Calculated properties

revPBE+D3 gives Hg6S3Te2Se in P31m a volume of 28 Å³/atom.
GGA-PBE gives rock-salt LuS in Fm-3m a volume of 20 Å³/atom. Measurements on it find a volume of 19.21 Å³/atom (diffraction).
GGA-PBE gives NiCuSn2 in P3m1 a volume of 18 Å³/atom.
vdW-DF-cx gives K2TaVO6 in P4/mmm (at 4 GPa) a volume of 12 Å³/atom.
MACE-MPA-0 (machine-learned potential) gives ScGa2AlO6 in Cm (+1.5% biaxial strain in the (001) plane) a volume of 11 Å³/atom.
r²SCAN+D3(BJ) predicts that Hf2CSe2 in I4/mmm, No. 139 has a volume of 22 Å³/atom.
GGA-PBE predicts that the cesium strontium tin chloride Cs2SrSnCl6 in P4/mmm, No. 123 has a volume of 37 Å³/atom.
LDA gives intermetallic BaGd in Pm-3m, No. 221 (+2% biaxial strain in the (001) plane) a volume of 39 Å³/atom.
GGA-PBEsol gives Mg2HgSeTe2 in I-4m2, No. 119 (+3.6% biaxial strain in the (001) plane) a volume of 31 Å³/atom.
LDA+U predicts that cubic perovskite LaScO3 in Pm-3m has a volume of 13 Å³/atom. Experimentally, LaScO3 (Pnma) has a volume of 13.31 Å³/atom (diffraction).
GGA-PBEsol predicts that Ni5AuZn6 in Pmmm (+3% biaxial strain in the (100) plane) has a volume of 12 Å³/atom.
GFN1-xTB (tight binding) gives ordered Al0.8Ga0.2P0.8Sb0.2 in Cm, No. 8 (-1.5% biaxial strain in the (001) plane) a volume of 22 Å³/atom.